First-principles data

compound & space group & functional & remark & result & measured \\
\hline
O₈W₃Zn₃ & Cm, #8 & r2SCAN+U & the magnetic order is undecided & largest local moment 0.87 μ_B; saturation magnetization 0.00 T & - \\
AsGe₂Mg₄Ni₆O₁₆ & R-3m, #166 & r2SCAN+U & the magnetic order is undecided & largest local moment 1.63 μ_B; saturation magnetization 0.45 T; abs(P(EF)) 87 %; ferromagnetic stabilization energy relative to the lowest competing magnetic order 0.0 meV per magnetic atom & - \\
FeGeO₃ & Pmma, #51 & r2SCAN+U & - & largest local moment 3.43 μ_B; saturation magnetization 0.00 T; ferromagnetic stabilization energy relative to the lowest competing magnetic order -5 meV per magnetic atom & - \\
La₂Ni₂O₇ & Fd-3m, #227 & r2SCAN+U & - & largest local moment 0.63 μ_B; saturation magnetization 0.00 T; abs(P(EF)) 100 %; ferromagnetic stabilization energy relative to the lowest competing magnetic order 12.3 meV per magnetic atom & - \\
Co₁₇P₈ & Fm-3m, #225 & DFT-r2SCAN & the magnetic order is undecided & largest local moment 1.16 μ_B; saturation magnetization 0.00 T; abs(P(EF)) 0.00 % & - \\
CoZr₂ & I4/mcm, #140 & DFT-r2SCAN & - & largest local moment 0.87 μ_B; saturation magnetization 0.00 T; abs(P(EF)) 0.00 %; ferromagnetic stabilization energy relative to the lowest competing magnetic order -20 meV per magnetic atom & - \\
CoNbS₆Ti₂ & R-3, #148 & DFT-r2SCAN & - & largest local moment 1.76 μ_B; saturation magnetization 0.05 T; abs(P(EF)) 30 %; ferromagnetic stabilization energy relative to the lowest competing magnetic order 23 meV per magnetic atom & - \\
Fe₂GeMnN & I4/mcm, #140 & DFT-r2SCAN & - & largest local moment 3.19 μ_B; saturation magnetization 0.40 T; abs(P(EF)) 32 %; ferromagnetic stabilization energy relative to the lowest competing magnetic order -136 meV per magnetic atom & - \\
Mn5Pt7 & Pmmm & DFT-r2SCAN & the magnetic order is undecided & largest local moment 4.08 μ_B; saturation magnetization 0.00 T; abs(P(EF)) 0.00 %; ferromagnetic stabilization energy relative to the lowest competing magnetic order -150 meV per magnetic atom & - \\
CrMg₂Na₄O₈Si & P1, #1 & r2SCAN+U & the magnetic order is undecided & largest local moment 1.53 μ_B; saturation magnetization 0.11 T; ferromagnetic stabilization energy relative to the lowest competing magnetic order 0.0 meV per magnetic atom & - \\
Ni2(AsO4)F & Cc & r2SCAN+U & - & largest local moment 1.73 μ_B; saturation magnetization 0.00 T; ferromagnetic stabilization energy relative to the lowest competing magnetic order -9 meV per magnetic atom & - \\
IrO₃Sr & Cmcm, #63 & DFT-HSE06 & - & largest local moment 0.47 μ_B; saturation magnetization 0.00 T & - \\
LaMn2ThTe8 & P4mm & r2SCAN+rVV10 & - & largest local moment 4.23 μ_B; saturation magnetization 0.00 T; abs(P(EF)) 0.00 %; ferromagnetic stabilization energy relative to the lowest competing magnetic order -345 meV per magnetic atom & - \\
HfMnCo4 & F-43m & DFT-r2SCAN & - & largest local moment 3.77 μ_B; saturation magnetization 1.44 T; abs(P(EF)) 62 %; ferromagnetic stabilization energy relative to the lowest competing magnetic order 96 meV per magnetic atom & - \\
CoFe₂Ru & Fm-3m, #225 & DFT-r2SCAN & - & largest local moment 3.16 μ_B; saturation magnetization 2.11 T; abs(P(EF)) 28 %; ferromagnetic stabilization energy relative to the lowest competing magnetic order 160 meV per magnetic atom & - \\
BGd₆Si₃ & Amm2, #38 & DFT-r2SCAN & - & largest local moment 7.45 μ_B; saturation magnetization 2.35 T; abs(P(EF)) 36 %; ferromagnetic stabilization energy relative to the lowest competing magnetic order 13 meV per magnetic atom & - \\
CuMg4O5 & C2 & r2SCAN+U & - & largest local moment 0.66 μ_B; saturation magnetization 0.00 T; ferromagnetic stabilization energy relative to the lowest competing magnetic order -23 meV per magnetic atom & - \\
N₂NiO₆ & P2₁/c, #14 & r2SCAN+U & - & largest local moment 1.71 μ_B; saturation magnetization 0.00 T; ferromagnetic stabilization energy relative to the lowest competing magnetic order -1 meV per magnetic atom & - \\
GaNd₆Y & P4/mmm, #123 & DFT-r2SCAN & 4f moments left out & largest local moment 0.27 μ_B; saturation magnetization 0.00 T; abs(P(EF)) 0.00 %; ferromagnetic stabilization energy relative to the lowest competing magnetic order -10 meV per magnetic atom & - \\
Be₇Co & Fm-3m, #225 & DFT-r2SCAN & - & largest local moment 0.96 μ_B; saturation magnetization 0.00 T; abs(P(EF)) 0.00 %; ferromagnetic stabilization energy relative to the lowest competing magnetic order -11 meV per magnetic atom & - \\
rhombohedral CuFeO₂ & - & r2SCAN+U+rVV10 & - & largest local moment 4.00 μ_B; saturation magnetization 0.00 T; ferromagnetic stabilization energy relative to the lowest competing magnetic order -11 meV per magnetic atom & ordered moment 4.4 μB (delafosite, for Fe), saturation moment per atom 1.25 μB (delafossite, rhombohedral, powder, in a saturating field, 8 K, pulsed-field magnetization) \\
B₆Co₁₂Fe₁₁ & Fm-3m, #225 & DFT-r2SCAN & - & largest local moment 3.06 μ_B; saturation magnetization 1.91 T; abs(P(EF)) 66 %; ferromagnetic stabilization energy relative to the lowest competing magnetic order 89 meV per magnetic atom & - \\
CLu₂N & R-3m, #166 & DFT-r2SCAN & the magnetic order is undecided & largest local moment 0.34 μ_B; saturation magnetization 0.10 T; abs(P(EF)) 10 %; ferromagnetic stabilization energy relative to the lowest competing magnetic order 3 meV per magnetic atom & - \\
Li2La2Pr4Ga & I4/mmm & DFT-r2SCAN & 4f moments left out; the magnetic order is undecided & largest local moment 0.27 μ_B; saturation magnetization 0.02 T; abs(P(EF)) 13 % & - \\
CaCr₃O₄ & Pm-3n, #223 & r2SCAN+U & - & largest local moment 2.83 μ_B; saturation magnetization 0.00 T; ferromagnetic stabilization energy relative to the lowest competing magnetic order -345 meV per magnetic atom & - \\
RuV & Pmma, #51 & DFT-r2SCAN & - & largest local moment 0.63 μ_B; saturation magnetization 0.00 T; abs(P(EF)) 0.00 %; ferromagnetic stabilization energy relative to the lowest competing magnetic order -13 meV per magnetic atom & - \\
Al₂Ga₃Mn₂Ni₈Si & P4mm, #99 & DFT-r2SCAN & - & largest local moment 3.69 μ_B; saturation magnetization 0.54 T; abs(P(EF)) 18 %; ferromagnetic stabilization energy relative to the lowest competing magnetic order 7 meV per magnetic atom & - \\
F₃Mo & R32, #155 & r2SCAN+U & - & largest local moment 1.74 μ_B; saturation magnetization 0.00 T; ferromagnetic stabilization energy relative to the lowest competing magnetic order -30 meV per magnetic atom & F3Mo (rhombohedral VF3 type, R-3c): ordered moment 3 μB (for Mo, approximate, neutron diffraction) \\
LiNb₂O₄ & Pnnm, #58 & DFT-r2SCAN & the magnetic order is undecided & largest local moment 0.04 μ_B; saturation magnetization 0.03 T; abs(P(EF)) 44 %; ferromagnetic stabilization energy relative to the lowest competing magnetic order 0.0 meV per magnetic atom & - \\
K2U3O9 & P-3m1 & DFT-r2SCAN & the magnetic order is undecided & largest local moment 0.91 μ_B; saturation magnetization 0.00 T; abs(P(EF)) 0.00 %; ferromagnetic stabilization energy relative to the lowest competing magnetic order -6 meV per magnetic atom & - \\
HgSe₂Ta & P-6m2, #187 & r2SCAN+rVV10 & - & largest local moment 0.36 μ_B; saturation magnetization 0.00 T; abs(P(EF)) 0.00 %; ferromagnetic stabilization energy relative to the lowest competing magnetic order -27 meV per magnetic atom & - \\
CN₄Ti₄V & R3m, #160 & DFT-r2SCAN & - & largest local moment 0.70 μ_B; saturation magnetization 0.00 T; abs(P(EF)) 0.00 %; ferromagnetic stabilization energy relative to the lowest competing magnetic order -36.6 meV per magnetic atom & - \\